First-principles data

Nb2AsP in Imm2, (010) surface, 5.1 Å film
functional: RPBE
DOS within ~0.2 eV of EF: 0.886 states/eV per atom

hexagonal ordered InTe0.5Se0.5 in P6_3mc, No. 186, two-dimensional crystal, 2-layer stack
functional: rev-vdW-DF2
remark: doubtful
electron affinity χ: 4.6 eV

hexagonal TaMoS2Te2 in P-6m2, No. 187
functional: r2SCAN+rVV10
DOS within ~0.4 eV of EF: 0.502 states/eV per atom

trigonal CrMoCN in P3m1, No. 156, (11-20)-oriented surface, 5.6 Å slab
functional: vdW-DF-cx
remark: doubtful
DOS within ~0.2 eV of EF: 0.675 states/eV per atom

orthorhombic PbCdSe2 in Pmn2_1, No. 31, (100)-oriented surface, 8.1 Å slab
functional: DFT (r2SCAN)
E_vac − E_VBM: 5.4 eV

LiCoAs in P4/nmm
functional: SevenNet-0 (machine-learned potential)
average volume per atom: 14 Å³/atom

orthorhombic Ti3NbC2 in Imm2, No. 44, neutral point defect V(Nb), 24 atoms per supercell, pure elements as reference
functional: DFT (PBEsol)
E_f: 4.6 eV

rhombohedral WSiC2 in R3m, No. 160, point defect Al(Si), on 1 of 7 sublattice sites
functional: DFT (r2SCAN)
energy of substitution: -0.3 eV

orthorhombic Cd2HgSTe2 in Imm2, No. 44, (010)-oriented surface, 8.9 Å slab
functional: r2SCAN+rVV10
E_vac − E_VBM: 5.5 eV

zinc-blende ZnSe, (110)-oriented surface, 12.0 Å slab
functional: DFT (PBEsol)
E_vac − E_VBM: 5.7 eV
experiment: ionisation energy = 6.82 eV ((110) face)

alpha-V2O5, (010)-oriented surface, 17.3 Å slab
functional: DFT (PBEsol)
specific surface energy: 0.7 J m-2

tetragonal BSbO4 in I-4, No. 82, (100)-oriented surface, 7.2 Å slab
functional: rSCAN
electron affinity χ: 3.6 eV

orthorhombic ordered Ge0.5Si0.5O2 in Cmmm, No. 65
functional: DFT-LDA
calculated Eg^dir: 2.596 eV

CrSiTeS2, two-dimensional crystal
functional: hybrid DFT (HSE06)
remark: not the ground state
electron affinity χ: 4.3 eV

ScGa2Al3N6 in Cm
functional: DFT (PBE)
effective mass of electrons: 0.45 m_0

hexagonal Sc2In in P6_3/mmc, No. 194
functional: PET-MAD-S 1.6 (machine-learned potential)
average volume per atom: 23 Å³/atom

orthorhombic TiVO4 in Cmmm, No. 65, (100)-oriented surface, 9.8 Å slab
functional: AM05
remark: doubtful: it includes the strain energy of another functional's geometry
specific surface energy: 0.7 J m-2

rhombohedral Pb2SnTiO6 in R3m, No. 160, point defect Sb(Pb) (site 2 of 2), on 1 of 6 sublattice sites
functional: DFT (r2SCAN)
unit-cell edge length a: 5.733 Å
cell parameter along the c axis: 14.15 Å
avg. dopant–NN distance (3 neighbors): 2.049 Å
change in cell volume per atom: 2.528 %

BaSrTi2O6 in Cm
functional: DFT (PBEsol)
unit-cell edge length a: 7.929 Å
lattice parameter b: 7.845 Å
cell parameter along the c axis: 3.932 Å
density ρ: 5.658 g/cm3
mean NN distance: 2.062 Å
cell angle beta (conventional cell): 90.12 deg

Ga5PAs2Sb2 in Imm2, (100) surface, 4.2 Å film
functional: DFT (PBE)
E_vac − E_VBM: 5.1 eV

β-Li3PO4
functional: DFT (PBEsol)
calculated electronic band gap: 5.8 eV
experiment: Li3PO4 (Pnma): optical gap = 8.16 eV (single crystal, 293 K, optical absorption edge at K = 100 cm-1)

hexagonal TaSiC2 in P6_3mc, No. 186, neutral point defect V(Si), 32 atoms per supercell, pure elements as reference
functional: PET-MAD-S 1.6 (machine-learned potential)
E_f: 3.3 eV

Mg5In in P-62m, neutral Mg vacancy (next to 3 In and 9 Mg), 36-atom cell
functional: DFT (PBE)
average outward displacement of the defect's nearest neighbors: -0.035 Å
maximum host-atom displacement: 0.080 Å

orthorhombic YAlGe in Cmcm, No. 63, (010)-oriented surface, 20.6 Å slab
functional: PET-OMat-S (machine-learned potential)
specific surface energy: 1.2 J m-2

AlB2-type NbB2 in P6/mmm, (10-11) surface, 8.3 Å film
functional: DFT (r2SCAN)
work function φ: 4.3 eV
experiment: NbB2 (P6/mmm): work function = 4.07 eV (298 K)

B2 NiAl in Pm-3m, No. 221, point defect Sn(Al), on 1 of 16 sublattice sites
functional: PET-OMAD-S (machine-learned potential)
energy of substitution: 1.4 eV

rhombohedral ordered Sn0.5Ge0.5Se0.5Te0.5 in R3m, No. 160
functional: HSE06@PBE
calculated electronic band gap: 0.3 eV

tetragonal ordered Sc0.75In0.25N in I4/mmm, No. 139, (100)-oriented surface, 4.5 Å slab
functional: HSE03
calculated Eg^dir: 2.039 eV

monoclinic Sn2PbSiGe4 in Pm, No. 6
functional: r2SCAN+SOC
remark: doubtful: it includes the strain energy of another functional's geometry
ΔHf: 0.2 eV/atom

Si4GeC3 in P-43m, neutral C vacancy, 32-atom cell, from the pure elements
functional: DFT (r2SCAN)
remark: doubtful: it includes the strain energy of another functional's geometry
E_f: -0.6 eV

hexagonal SnMoS4 in P-6m2, No. 187, neutral point defect V(Mo), 24 atoms per supercell, pure elements as reference
functional: rev-vdW-DF2
E_f: 5.9 eV

monoclinic ZrO2, (010)-oriented surface, 7.8 Å slab
functional: HSE06@PBE
calculated Eg^dir: 3.523 eV
experiment: bulk ZrO2 (monoclinic, P21/c): smallest direct gap = 5.3 eV (electron energy loss spectroscopy)